According to DD-PBE0, SnTiO3 in P-1 has a calculated maximum gap around the Fermi energy of 2.113 eV and a calculated HOMO-LUMO gap of 2.113 eV. Measurements on SnTiO3 (R-3) find a band gap of 1.82 eV (powder, diffuse reflectance).
According to r2SCAN+D3(BJ)-ATM, a chlorine-on-sulfur substitution (site 4 of 5) in Cd$_2$Zn$_5$S$_5$Se$_2$ in R3m (substitution level 1/15) has a calculated maximum gap around the Fermi energy of 1.618 eV and a calculated HOMO-LUMO gap of 0.000 eV.